formula  symmetry  case  experimental value  theory  remark  result
Ti<sub>2</sub>N<sub>2</sub>O  Cmc2<sub>1</sub>  -  -  PBE  -  formation energy -1.85 eV per atom
CuZrSiP  P4/nmm  -  -  PBEsol  -  density of states within about 0.2 eV of the Fermi level 0.166 states/eV per atom
GeSi5N8  Pm  neutral N vacancy (site 7 of 8), 28-atom cell  -  LDA  doubtful  net spin moment of the cell 0.458 μB; largest spin moment on one atom 0.178 μB
ordered W<sub>0.5</sub>Mo<sub>0.5</sub>Se<sub>2</sub>  Pmma  2D form, N = 2 layers  -  PBEsol  -  ionization potential 5.06 eV
Ga<sub>4</sub>AlIn<sub>3</sub>As<sub>8</sub>  Pm  -  -  PBEsol  -  mean electron effective mass 0.03 electron masses
fluorite-type ScH<sub>2</sub>  Fm-3m  -  -  PBE  -  density of states within about 0.4 eV of the Fermi level 0.243 states/eV per atom
cerussite (PbCO3)  Pnma  (010) surface, 5.2 Å film  -  HSE06@PBE  -  electron affinity 2.39 eV
rock-salt HfN  Fm-3m  -  formation enthalpy = -88.24 kcal/mol (cubic)  PBEsol  doubtful: it includes the strain energy of another functional's geometry  formation energy -2.15 eV per atom
Sn<sub>3</sub>PbO<sub>4</sub>  Amm2  2D form, N = 2 layers  -  LDA  doubtful  electron affinity 4.05 eV
ferroelectric LiNbO3  R3c  (11-20) surface, 5.1 Å film  -  MACE-MPA-0 (machine-learned potential)  -  surface energy 0.80 J/m²
AuCuSn8  C222  -  -  PBE  -  lattice constant a 6.542 Å; lattice constant b 11.80 Å; lattice constant c 6.574 Å; density 7.917 g/cm³; mean distance to the nearest neighbour 2.820 Å; shortest distance between two atoms 2.807 Å
Ti<sub>2</sub>LaKO<sub>6</sub>  P4/mmm  neutral V<sub>La</sub>, 40-atom simulation cell, with respect to the elemental phases  -  MACE-MPA-0 (machine-learned potential)  -  formation energy 12.22 eV
beta-FeP4  C2/c  -  volume = 14.55 Å³/atom (diffraction)  SevenNet-0 (machine-learned potential)  -  volume 14.7 Å³ per atom
ordered Sc<sub>0.5</sub>In<sub>0.5</sub>N  P4/mmm  -  -  PBEsol  -  mean electron effective mass 0.12 electron masses
AuInSb<sub>2</sub>  P3m1  (11-20) facet, 4.3-Å-thick slab  -  PBE  -  density of states within about 0.2 eV of the Fermi level 0.780 states/eV per atom
beta-ZrSi  Cmcm  neutral Si interstitial, 24-atom cell  -  PBEsol  -  largest shift of a host atom 0.447 Å
Ir<sub>2</sub>RuWO<sub>8</sub>  P2/m  -  -  PBE  -  density of states within about 0.4 eV of the Fermi level 0.473 states/eV per atom; energy of mixing from WRu3O8 and WIr3O8 in the P2/m structure -7.153 meV/atom
RhPtNiAl3  Amm2  -  -  MACE-MPA-0 (machine-learned potential)  -  volume 13.5 Å³ per atom
ordered WS<sub>0.5</sub>Se<sub>1.5</sub>  P2/m  2D form, N = 2 layers  -  rev-vdW-DF2  -  theoretical smallest direct gap 1.375 eV
ZnMg<sub>2</sub>O<sub>3</sub>  Immm  (010) facet, 8.5-Å-thick slab  -  HSE06@PBE  -  theoretical smallest direct gap 4.222 eV
rock-salt PbSe  Fm-3m  neutral F<sub>i</sub>, 32-atom host supercell  -  LDA  -  theoretical gap between filled and empty levels 0.000 eV
AlNi  R-3m  -  AlNi (Pm-3m): volume = 11.96 Å³/atom (diffraction)  PBE  -  volume 12.1 Å³ per atom
CaMoO4  I41/a  -  volume = 12.98 Å³/atom (diffraction)  PET-OMAD-S (machine-learned potential)  -  volume 12.8 Å³ per atom
ordered EuHg<sub>0.5</sub>Cd<sub>0.5</sub>  I4/mmm  -  -  PBE  -  lattice constant a 5.526 Å; lattice constant c 7.807 Å; density 8.594 g/cm³; mean distance to the nearest neighbour 3.383 Å; mean distance from Eu to its 8 nearest neighbours 3.383 Å